Formula	Space group	System	Theory	Average volume per atom [Å^3/atom]	experimental value
BaO	P63mc	-	rev-vdW-DF2	25	-
ordered In₀.₇₅Ga₀.₂₅Sb	I4̄2m, no. 121	-	WC	34	-
Zn₃Ag₂CuPd₆	P1̄, no. 2	-	GGA-PBEsol	14	-
AgCuBa₂C	P4/mmm, no. 123	-	SOGGA	25	-
Fe3Ge	Pm-3m	+0.8% biaxial strain in the (001) plane	HSE	13	unstrained Fe3Ge (P63/mmc): volume = 12.21 Å³/atom (diffraction)
cubic AlP	-	under biaxial strain of +1% in the (110) plane	GFN1-xTB (tight binding)	22	-
VSrF₆	R3̄m, no. 166	under biaxial strain of -1% in the (112̄0) plane	GGA-PBEsol	12	-
ordered In₀.₅Ga₀.₅N	Cm, no. 8	-	DFT-LDA	13	-
Na2CdCl4	Cmmm	-	GGA-PBEsol	25	-
Ca₃S₂BrCl	Cm, no. 8	-	HSE	28	-
HgAg₂GeSe₂Te₂	Fmm2, no. 42	-	GGA-PBEsol	29	-
GeSi9C2	Pmm2	+1.6% uniaxial strain along [100]	HSEsol	16	-
MnV₂	I4/mmm, no. 139	-	optB88-vdW	12	-
metacinnabar (HgS)	-	-	PET-OMAD-S (machine-learned potential)	25	volume = 25.05 Å³/atom (diffraction)
Fe2AsPTe2	P-1	-	MACE-MPA-0 (machine-learned potential)	17	-
AlN	F4̄3m, no. 216	at p = 8 GPa	r²SCAN	10	AlN (P63mc) at ambient pressure: volume = 10.43 Å³/atom (diffraction)